First-principles data

r²SCAN run on magnesium phosphide (P-3m1, trigonal) finished: bulk elastic modulus = 66 GPa
GGA-PBE run on L12 Pt3Fe (Pm-3m) (remark: not the ground state) finished: bulk elastic modulus = 224 GPa
GFN1-xTB (tight binding) run on B6N5P (P-62m) finished: bulk elastic modulus = 121 GPa
MACE-MPA-0 (machine-learned potential) run on MgGeSn2O6 (R3, rhombohedral) finished: bulk elastic modulus = 126 GPa
PET-OMAD-S (machine-learned potential) run on Mg2CdPI2Cl (P4/mmm, tetragonal) finished: bulk elastic modulus = 54 GPa
MACE-MPA-0 (machine-learned potential) run on In2GaSb3 (Cm) finished: bulk elastic modulus = 43 GPa
DFT-LDA run on zirconium diselenide (P-3m1, trigonal) finished: bulk elastic modulus = 36 GPa
PET-OMat-S (machine-learned potential) run on PbMgSeTe (P3m1, trigonal) finished: bulk elastic modulus = 32 GPa
PET-OMat-S (machine-learned potential) run on ScIn3Ga2N6 (Cm, monoclinic) finished: bulk elastic modulus = 132 GPa
PET-OMat-S (machine-learned potential) run on Zn2SSe (P3m1, trigonal) finished: bulk elastic modulus = 62 GPa
GGA-PBEsol run on B20 cobalt monosilicide, fixed CoGe cell finished: bulk elastic modulus = 109 GPa [measured: unstrained CoSi (P213): bulk modulus = 207 GPa]
GGA-PBEsol run on InAlCO (P63mc) finished: bulk elastic modulus = 165 GPa
MACE-MPA-0 (machine-learned potential) run on Ta3Nb5N8 (P3m1, trigonal) finished: bulk elastic modulus = 405 GPa
PET-OMat-S (machine-learned potential) run on Ti2NbN3 (P-3m1) finished: bulk elastic modulus = 271 GPa
MACE-MPA-0 (machine-learned potential) run on FeSi (Pm-3m) finished: bulk elastic modulus = 348 GPa [measured: bulk modulus = 225 GPa (powder, experimental equation of state to 67 GPa)]
PET-OMat-S (machine-learned potential) run on ZrTiGe2Si2 (F222, orthorhombic) finished: bulk elastic modulus = 116 GPa
MACE-MPA-0 (machine-learned potential) run on Ga6Sb5As (P3m1, trigonal) finished: bulk elastic modulus = 49 GPa
MACE-MPA-0 (machine-learned potential) run on Ru2Rh3CoAl6 (Pmmm, orthorhombic) finished: bulk elastic modulus = 199 GPa
PET-OMat-S (machine-learned potential) run on MgAl4 (R-3m, rhombohedral) finished: bulk elastic modulus = 64 GPa
PET-OMAD-S (machine-learned potential) run on cubic perovskite rubidium germanium iodide finished: bulk elastic modulus = 20 GPa
EAM (force field) run on NiCuAl (P3m1, trigonal) (remark: doubtful: it relaxed to a cell whose proportions differ from the given one's by over 8%) finished: bulk elastic modulus = 67 GPa
DFT-LDA run on hexagonal potassium bismuthide (P63/mmc, hexagonal) finished: bulk elastic modulus = 13 GPa
PBE+D3(BJ) run on Sr2InSbO6 (P4/mmm) finished: bulk elastic modulus = 125 GPa
MACE-MPA-0 (machine-learned potential) run on zinc-blende magnesia finished: bulk elastic modulus = 114 GPa [measured: MgO (NaCl-type cubic, Fm-3m): bulk modulus = 160 GPa (powder, 300 K, synchrotron XRD in diamond-anvil cell)]
MEAM (force field) run on iridium finished: bulk elastic modulus = 372 GPa [measured: bulk modulus = 355 GPa (fcc)]
r²SCAN run on Hg2ZnTe3 (C2, monoclinic) finished: bulk elastic modulus = 21 GPa
MACE-MPA-0 (machine-learned potential) run on La2Ag3Pd3Al4 (Amm2) finished: bulk elastic modulus = 84 GPa
GGA-PBEsol run on wurtzite indium(III) arsenide finished: bulk elastic modulus = 55 GPa [measured: InAs (F-43m): bulk modulus = 58 GPa (300 K)]
GGA-PBE run on HfWSiPd (Pmmm) finished: bulk elastic modulus = 185 GPa
MACE-MPA-0 (machine-learned potential) run on CaMgTi2P4 (P4/mmm, tetragonal) finished: bulk elastic modulus = 82 GPa
GGA-PBEsol run on B2 cobalt aluminide finished: bulk elastic modulus = 195 GPa [measured: bulk modulus = 162 GPa (CsCl type)]
CHGNet 0.3.0 (machine-learned potential) run on hexagonal La2O3 (P-3m1) finished: bulk elastic modulus = 114 GPa [measured: bulk modulus = 102 GPa (powder, high-pressure X-ray diffraction)]